First-principles data

In experiments on bulk GeS (Pnma), the smallest direct gap is 1.6 eV (single crystal, room-temperature absorption). With LDA, we obtain for a sheet of orthorhombic GeS (Pnma) (2 layers) a computed minimum direct band gap of 1.384 eV.

Calculations on t-HfO2(1 0 0) surface (5.4 Å slab) with PW91 yield an ionization potential of 5.0 eV.

With r2SCAN, we obtain for ScInSiGeO7 (#1) an electron band mass of 0.46 m₀.

Calculations on a (0001) film of Mg3Sn (about 13 Å thick) with PBEsol yield an electron work function of 3.7 eV.